Computed values

[hybrid DFT (HSE06)] wolframite indium tantalate (P2/c, monoclinic), -1% biaxial strain in the (001) plane (remark: without LO-TO splitting): top optical phonon = 844 cm-1; vs lab value: unstrained InTaO4 (P2/c): highest zone-centre phonon = 829 cm⁻¹ (powder, Raman scattering)
[DFT (PBEsol)] Ga2AlAs3 (P63mc) (remark: without LO-TO splitting): top optical phonon = 374 cm-1
[DFT (r2SCAN)] Ra2YSbO6 (Immm), on the lattice of Ra2YBiO6 (remark: without LO-TO splitting): top optical phonon = 662 cm-1
[DFT (r2SCAN)] Au₂ScLuO₆ (P2/m, monoclinic) (remark: without LO-TO splitting): top optical phonon = 771 cm-1
[GFN1-xTB (tight binding)] Nb11Os (Immm) (remark: without LO-TO splitting): top optical phonon = 196 cm-1
[hybrid DFT (HSE06)] Ni₄PdLa (Cmmm, orthorhombic) (remark: doubtful; without LO-TO splitting): top optical phonon = 297 cm-1
[PET-OMAD-S (machine-learned potential)] Pd₃Mo (Pmm2, orthorhombic) (remark: without LO-TO splitting): top optical phonon = 229 cm-1
[PET-OMAD-S (machine-learned potential)] Mo₂Nb (Cmmm, orthorhombic) (remark: without LO-TO splitting): top optical phonon = 255 cm-1